{"compound": "Ni2ZrTiO6", "space_group": "R3", "method": "PBEsol+U", "net magnetic moment μ [Bohr magnetons per atom]": 0.40}
{"compound": "InAl2P2N", "space_group": "Imm2", "method": "SCAN+rVV10", "E_f [eV atom⁻¹]": -0.68}
{"compound": "CuAl2AsTe2", "space_group": "I-4m2", "method": "PBEsol", "remark": "doubtful", "average ε∞": 10.19, "n_avg (long-wavelength limit, mean over directions)": 3.192}
{"compound": "3R-silver indium oxide", "method": "r2SCAN", "average volume per atom [Å³/atom]": 14.8, "experimental value": "volume 14.63 Å³/atom (diffraction)"}
{"compound": "Cs2Na2OI2", "space_group": "I4/mmm", "method": "r2SCAN", "average volume per atom [Å³/atom]": 35.2}
{"compound": "PdPt2Al3", "space_group": "P4/mmm", "method": "HSE06", "density of states within about 0.2 eV of the Fermi energy [states/eV per atom]": 0.261}
{"compound": "rutile niobium(IV) oxide", "method": "TM", "density of states within about 0.2 eV of the Fermi energy [states/eV per atom]": 0.479}
{"compound": "Ba5Sb2OSe", "space_group": "P4/mmm", "method": "MACE-MPA-0 (machine-learned potential)", "remark": "without LO-TO splitting", "ω_max(Γ) [cm-1]": 191}